crystal  space group  observed  theory  remark  result
tantalum-doped WS2 with a dopant concentration of 10^20.7 cm⁻³, grown at 1100 °C and anion share 0.6  -  -  Ours   (r2SCAN)  -  log10 of the holes per cm³ 20.70; supersaturation -0.0937 eV
Sr2AlNbO6  Fm-3m  -  r2SCAN meta-GGA  -  density 5.50 g/cm³; energy above competing phases -48 meV/atom; cohesive energy 6.36 eV/atom
TlGeS  P-3m1  -  r2SCAN+rVV10  -  volume 27.4 Å³/atom
GaP grown in a hydrogen ambient (10^−1 bar, 720 °C, anion share 0.3) with Be at a doping level of 10^17 cm⁻³ and given a post-growth anneal at 550 °C  -  -  HSE (33% exact exchange) defect energies in mass action  -  log10 of the holes per cm³ 16.98; supersaturation -0.617 eV
HfSi2(1 1 1)  #70  HfSi2 (Cmcm): work function = 4.51 eV (298 K)  r2SCAN meta-GGA  -  work function 4.42 eV
MgGa2S4  #164  -  HSE06+D3  -  calculated band gap 2.42 eV
Ba3SnO(1 2 1)  #74  -  r2SCAN+rVV10  -  surface energy 0.64 J/m2
Ca2MnIrSi2  #129  -  r2SCAN meta-GGA  -  net moment 0.00 μB/atom
Pr2OSe2  #14  -  HSE06 hybrid DFT  4f moments left out  net moment 0.00 μB/atom
PbFeO3  R3  -  r2SCAN+U  -  energy of formation -1.37 eV/atom
Sc2Co  I4/mcm  formation enthalpy = -80.09 kJ/mol (powder, direct synthesis calorimetry)  DFT (PBE)  -  energy of formation -0.26 eV/atom
SrPd3S4  #223  -  r2SCAN+rVV10  -  density 5.87 g/cm³; cohesive energy 4.38 eV/atom; states at Fermi level 0.054 per eV per atom
Li2PtSi3  P-6m2  -  r2SCAN meta-GGA  -  volume 14.8 Å³/atom
NaLiPt2Al2  P-3m1  -  r2SCAN+rVV10  -  volume 14.9 Å³/atom
AgNbOF4  #5  -  r2SCAN+rVV10  -  volume 13.9 Å³/atom
CuCdI3  #162  -  r2SCAN+rVV10  -  net moment 0.00 μB/atom